Simulation summary

r2SCAN+rVV10 run on Os(0001) substrate with a pseudomorphic Pt coating (remark: this method missed its lab check on wetting) finished: energy per atom to add monolayer 1 from the unstrained bulk metal (negative if it wets) = -0.66 eV, energy per atom to add monolayer 2 from the unstrained bulk metal = -0.01 eV, energy per atom to add monolayer 3 from the unstrained bulk metal = 0.08 eV, change in surface energy from the first monolayer, against the bulk metal = -1.64 J/m², binding energy per atom of the first monolayer against free atoms (positive if bound) = 6.77 eV, energy per atom to bury the first monolayer under the substrate's top layer = 1.19 eV
PBEsol on r2SCAN geometries run on (111) γ-surface point halfway along 1/6[11-2] in a random fcc Au₀.₉₁₇Ni₀.₀₈₃ alloy, without solute segregation (remark: not checked against measurements) finished: generalized stacking fault energy = 104 mJ/m²
PBEsol ΔSCF on r2SCAN+rVV10 geometries run on clean Ir(111) surface, C atom (bonded to 2 H and 2 C; one of 2 alike) of intact adsorbed Ru(EtCp)2, coverage 0.98 × 10¹⁴ cm⁻² (remark: not checked against measurements; partly dissociated, with a bond stretched by over 18%; at best metastable, as a reacted form is lower; the hole is probably overscreened in this small cell; a charge-transfer final state, so the main line may lie higher) finished: core-level C 1s binding-energy shift (relative to C bonded to 2 H and 2 C in gaseous Ru(EtCp)2, after adding the adsorbate-free surface's work function) = 0.87 eV
LAK on r2SCAN geometries run on amorphous In-Ga-Zn oxide (In:Ga:Zn = 5:1:3), In atom (bonded to 6 O; 3.05 Å from the defect) at interstitial H (charge +1; as a hydroxyl; nearest metals In at 2.5 Å, In at 2.5 Å, In at 3.0 Å, In at 3.0 Å and In at 3.0 Å) (remark: such values missed their lab check, which had only other elements; a learned potential made the glass) finished: quadrupole coupling C_Q of ¹¹⁵In = -204 MHz
rev-vdW-DF2 run on CH3CH2CH2CH3 adsorbed on Ni/Si-terminated NiSi(111) (remark: this method missed its lab check) finished: adsorption energy (negative if bound) = -0.42 eV, formation energy (against CH4(g) and H2(g)) = 1.53 eV
transition-state theory on HSE06-D3(BJ)//r2SCAN+rVV10 with a CCSD(T) cluster correction run on Si(111) with one H on each top Si atom, etch step (*Si)SiF3 + HF(g) + H2O(g) → *SiH + H2O(g) + SiF4(g) (HF breaking the last Si-Si back bond, with H2O as the proton's relay; once the site has reacted with 2 HF), 1.15 nm² supercell (remark: r2SCAN+rVV10 missed its lab check on barriers; a lower path may exist) finished: log10 of the rate constant of crossing the barrier in s⁻¹ (from the adsorbed state, 25 °C) = -7.2, log10 of the rate constant of crossing the barrier in s⁻¹ (from the adsorbed state, 250 °C) = 1.2, log10 of the rate constant of crossing the barrier in s⁻¹ (from the adsorbed state, 600 °C) = 5.7
r2SCAN+rVV10 run on tetragonal (P42/nmc) phase of Hf₀.₅Zr₀.₅O₂ doped with La on 6.25% of cation sites, with 1.56% of the O sites vacant for charge compensation, ε_xx = ε_yy = -3% referred to the polar phase's (111) plane, this phase's own lowest-energy orientation, one SQS realization, Hf₁₅Zr₁₅La₂O₆₃ (remark: this method missed its lab check; the tetragonal cell is distorted, and is tetragonal only on average) finished: energy relative to the polar Pca21 film = -50.4 meV per formula unit
HSE06 on r2SCAN geometries run on amorphous In-Zn oxide (In:Zn = 1:5), O atom (bonded to 4 Zn; 2.90 Å from the defect) at an O vacancy (charge 0; the missing O was bonded to 1 In and 3 Zn; nearest metals Zn at 1.6 Å, Zn at 1.7 Å, In at 2.2 Å, Zn at 2.6 Å and Zn at 3.1 Å) (remark: such values missed their lab check; a learned potential made the glass) finished: quadrupole coupling C_Q of ¹⁷O = -2.08 MHz
transition-state theory on ωB97M-V//r2SCAN+rVV10 run on amorphous Si₃N₄ with 4.3 NH₂ and 4.3 NH per 100 Å² of surface, reaction N-H* + SiHCl3 → N-SiCl3* + H2, at a gas pressure of 10 Pa, in a 1.16 nm² simulation cell (remark: r2SCAN+rVV10 missed its lab check on sticking probabilities; includes a surface proton's move; its edge-sharing tetrahedra may be unusually reactive; one patch of a glass that a learned potential made; other bonds change too; the slab has a lower form; with estimated vibrations) finished: log10 of the rate constant of the reaction from the adsorbed state in s⁻¹ (250 °C) = 2.6
harmonic transition-state theory on rev-vdW-DF2 run on CH₃CHCH₂* → CH₂CHCH₂* + H* on Rh(111) precovered with 4.0 CH₃C/nm², supercell area of 1.01 nm² (remark: this method missed its lab check on clean surfaces' barriers; any barrier to entering the layer is left out) finished: log10 of the reaction probability per collision from the gas (300 °C, if the layer doesn't block it) = 0.0
r²SCAN run on GaAs, V_As-mediated P_As diffusion, path: the lowest for long-range travel, charge +1 (remark: a rival form or path lies close; this method missed its lab check) finished: migration barrier at a hydrostatic volume change of -1.5% = 2.585 eV, migration barrier at a hydrostatic volume change of +1.5% = 2.497 eV, migration barrier at -2% biaxial strain in the (001) plane in the most favourable orientation = 2.209 eV, migration barrier at +2% biaxial strain in the (001) plane in the most favourable orientation = 2.259 eV, migration barrier at -1% strain under uniaxial stress along [110] in the most favourable orientation = 2.500 eV, migration barrier at +1% strain under uniaxial stress along [110] in the most favourable orientation = 2.486 eV
rev-vdW-DF2 run on H adatom on Mo(110) precovered with 6.2 I atoms per nm², supercell area of 1.12 nm² finished: net Bader charge on the adsorbate = -0.42 e, work function change on adsorption = 0.00 eV, highest harmonic wavenumber of the adsorbate = 1195 cm-1
r2SCAN on r2SCAN+rVV10 geometries run on (001)-cut slab of alpha-PbO₂-type GeO₂ (Pbcn) with 5 cationic layers and vacuum on both sides, indices based on a 4.3 × 5.3 × 4.8 Å unit cell, bare surfaces (remark: not checked against measurements) finished: surface energy (mean of both faces) = 1.41 J/m², energy relative to the bulk rutile (P42/mnm) phase = 512.9 meV per cation, energy of the crystal that it was cut from relative to the bulk rutile (P42/mnm) phase = 108.8 meV per cation, magnitude of the difference between its faces' vacuum levels = 0.00 eV
GGA-PBEsol run on diffusion of the Si vacancy along the coincidence interface of tetragonal MoSi2(110) with Ti-terminated TiN(111), 4:9 surface unit cells, twist angle 0.1°, in-plane strain in TiN of 0.9% and 0.6% (remark: the same calculation in r2SCAN missed its lab check; an idealized interface) finished: migration barrier (along [-111]) = 1.66 eV, migration barrier (in the plane, perpendicular to [-111]) = 1.66 eV, migration barrier in the easiest direction minus the bulk's = 1.08 eV, migration barrier in the easiest direction minus the bulk's, plus the segregation energy = -0.27 eV
r2SCAN+rVV10 run on HI on unpassivated NiAl(110), molecularly adsorbed at 1.08 per nm² (remark: this method missed its lab check; at best metastable, as a reacted form is lower in r2SCAN+rVV10) finished: adsorption energy (negative if bound) = -0.37 eV
RPBE run on Li₃Pb (Fm-3m) finished: lattice constant a = 6.802 Å [measured: a = 6.687 Å (295 K, X-ray diffraction)]
RPBE-D3//r2SCAN+rVV10 run on MeOH adsorbed on bare monoclinic WO3(001), molecularly adsorbed at 0.92 per nm² finished: adsorption energy (negative if bound) = -0.88 eV
r2SCAN+rVV10 run on wurtzite AlN doped with 50% Er on the cation sites, zero stress, one Al₂₄Er₂₄N₄₈ special quasirandom structure (SQS) finished: mean Born effective charge of Al (perpendicular to c) = 2.67 e, mean Born effective charge of Al (along c) = 2.76 e, mean Born effective charge of Er (perpendicular to c) = 3.00 e, mean Born effective charge of Er (along c) = 3.31 e, mean Born effective charge of N (perpendicular to c) = -2.83 e, mean Born effective charge of N (along c) = -3.04 e
r²SCAN run on wurtzite Ga₀.₇₅Sc₀.₂₅N doped with 12.5% Y on the cation sites, stress-free, Ga₃₀Sc₁₂Y₆N₄₈ SQS supercell, one configuration, monodomain (remark: the same calculation in r2SCAN+rVV10 missed its lab check) finished: piezoelectric constant d33 = 19.4 pm/V, piezoelectric constant d31 = -7.4 pm/V, piezoelectric constant d15 = -3.2 pm/V, piezoelectric constant d33,f of a clamped film (along c) = 10.63 pm/V
LDA run on P21/c-phase ZrO₂ with 12.5% of the cation sites taken by La and 6.25% of the anion sites taken by F, zero stress, one Zr₂₈La₄O₆₀F₄ special quasirandom structure (SQS) finished: mean static permittivity (at fixed strain) = 20.2, lowest principal static permittivity (at fixed strain) = 18.2, middle principal static permittivity (at fixed strain) = 19.9, highest principal static permittivity (at fixed strain) = 22.4
scalar-relativistic PBE0 run on an isolated pair of neutral Tc and Bi atoms, lowest electronic state found, classical scattering by the repulsive part of the potential, by centre-of-mass energy (remark: not checked against measurements) finished: momentum-transfer cross section (at 100 eV) = 5.83 Å², momentum-transfer cross section (at 300 eV) = 3.75 Å², momentum-transfer cross section (at 1000 eV) = 2.13 Å², momentum-transfer cross section (at 3000 eV) = 1.19 Å²
HSE run on Pca2_1 ZrO₂:(Al,Sc) with 6.25% Al and 6.25% Sc on the cation sublattice and 3.12% charge-compensating V_O on the O sublattice, 0 GPa, Zr₂₈Al₂Sc₂O₆₂ quasirandom supercell, single configuration, single domain, 1-axis on the long axis, 3-axis on the polarization vector as defined from cubic fluorite (remark: not checked against measurements; the polar phase is strongly distorted; a more distorted form of the stress-free polar phase is lower) finished: elastic constant C44 = 70 GPa, elastic constant C55 = 40 GPa, elastic constant C66 = 83 GPa
rev-vdW-DF2 run on Cl in place of one Si atom in the top plane of the Si-terminated tetragonal WSi2(112) surface, Cl relaxes off the site (remark: this method missed its lab check on pure metals; metastable, as the impurity lies lower away from the site) finished: substitution energy (Cl taken from gaseous HCl minus ½ H2, Si returned to solid Si) = -0.52 eV, segregation energy (from the like site 4.4 Å deep, negative if this site is favored) = -4.27 eV
PBEsol + harmonic transition-state theory on rescaled r2SCAN geometries and vibrations run on TiSi2 (Fddd), Br migration by the interstitial mechanism, at rest Br takes a site of Si and pushes that atom out, with a the shortest axis and c the longest, in the fastest direction, along [001], under 1 bar each of HBr and H2, as if the solution stayed dilute and no compound formed (remark: not checked against measurements; the small cell strains the saddle, raising its energy) finished: log10 of the permeability in atoms/(m s) (100 °C) = -72.3, log10 of the permeability in atoms/(m s) (400 °C) = -32.6, log10 of the permeability in atoms/(m s) (800 °C) = -14.1
ωB97M-V//ωB97X-D3(BJ) run on gas-phase dissociation SiH3(OEt) → SiH2(OEt) + H (remark: not checked against measurements) finished: bond dissociation energy at 0 K = 3.94 eV
ωB97M-V/SMD//B3LYP-D4 run on cleavage of the Si–H bond in the Si(GeH₃)F₂–H cluster model of SiGe by OH⁻ in aqueous solution, 3 extra explicit H2O, [etchant] = 1 M, associative pathway (remark: this method missed its lab check; another path, with a much lower barrier, may be taken instead) finished: gas-phase electronic part of the Gibbs energy barrier at 25 °C = 93.4 kJ/mol, continuum solvation part of the Gibbs energy barrier at 25 °C = -5.1 kJ/mol, zero-point part of the Gibbs energy barrier at 25 °C = -13.5 kJ/mol, thermal enthalpy part of the Gibbs energy barrier at 25 °C = -2.9 kJ/mol, entropic (-TΔS) part of the Gibbs energy barrier at 25 °C = 3.6 kJ/mol
CCSD(T)//ωB97X-D3(BJ) run on dissociative attachment process e + MgI₂ → I + MgI⁻ in the gas phase (remark: not checked against measurements) finished: thermochemical threshold energy at 0 K = 1.58 eV
a collision-limit estimate on PBE0-D3(BJ) run on gas-phase reaction Sc(EtCp)3 → Sc(EtCp)2 + EtCp (remark: not checked against measurements) finished: log10 of an upper bound on the high-pressure rate constant in s⁻¹ (200 °C) = -10.1, log10 of an upper bound on the high-pressure rate constant in s⁻¹ (300 °C) = -4.7, log10 of an upper bound on the high-pressure rate constant in s⁻¹ (400 °C) = -0.8
binary-encounter-Bethe (BEB) theory on Hartree-Fock orbitals with an ωB97M-V threshold run on gaseous MoO2, name: molybdenum dioxide (remark: not checked against measurements; Hartree-Fock's electronic state may differ from DFT's) finished: total electron-impact ionization cross section at 10 eV = 0.171 Å², total electron-impact ionization cross section at 12 eV = 0.460 Å², total electron-impact ionization cross section at 15 eV = 1.08 Å², total electron-impact ionization cross section at 20 eV = 2.65 Å², total electron-impact ionization cross section at 30 eV = 4.81 Å², total electron-impact ionization cross section at 50 eV = 6.67 Å²
dielectric-dependent range-separated hybrid r2SCAN run on copper on the boron site in freestanding monolayer h-BN (remark: the conduction band edge is a weakly bound state; such values missed their lab check) finished: transition level below conduction band (0/-1) = 3.61 eV
r²SCAN run on HfO₂ (Pca2₁), hydrogen–silicon complex (Hᵢ–Si_Hf), charge -1, C1 symmetry, local vibrational mode: the highest of 6, mainly a stretch of Si-H finished: anharmonic fundamental wavenumber (along this mode alone) = 2683 cm-1, anharmonic first-overtone wavenumber = 5307 cm-1, anharmonic fundamental wavenumber (with D in place of H) = 1941 cm-1, anharmonic H/D wavenumber ratio = 1.382, anharmonic change of the wavenumber (from the harmonic one) = -2.2 %
ωB97X-D3(BJ) run on gaseous TiCl3(StBu), name: (tert-butanethiolato)trichlorotitanium finished: largest Cl-Ti-S angle = 111 degrees